Computed values

DFT-r2SCAN run on TiMo3 [Fm-3m] finished: lowest Γ-point phonon frequency excluding acoustic modes (imaginary reported as negative) = 205.3 cm-1
vdW-DF-cx run on Fe-In compound FeIn2 [Fmmm] (remark: not the ground state) finished: net magnetic moment μ = 0.0 Bohr magnetons per atom
PBEsol+SOC run on Sr-Co-Zn compound SrCoZn6 [P4/mmm] finished: density of states N(E) averaged over approximately E_F ± 0.2 eV = 0.705 states/eV per atom, maximum site-projected spin moment = 0.769 μB, maximum absolute m_orb over all atomic sites = 0.068 μB
HSE03 run on PbSb2O6-type SrSb2O6 [P-31m] finished: calculated VBM–CBM gap = 4.5 eV; vs lab value: band gap 5.0 eV (powder, optical)
PBEsol+DMFT run on calcium niobium oxide Ca3NbO4 [P2/c], on the lattice of Ca3VO4 finished: maximum long-time d-shell magnetic moment in the paramagnetic phase = 0.720 μB, max. instantaneous d moment = 1.777 μB, QP mass enhancement = 2.419
PET-OMAD-S+D3(BJ) (machine-learned potential) run on Ag2In2Se3Te [C2] finished: bulk modulus B_0 = 52 GPa
DFT (LDA) run on Ta2SiC [Imm2], on the lattice of W2SiC finished: density of states N(E) averaged over approximately E_F ± 0.2 eV = 0.338 states/eV per atom, average v_F = 3.374 10⁵ m/s
DFT (LDA) run on RbKAu2S2 [Amm2] finished: atomic volume = 26 Å³ per atom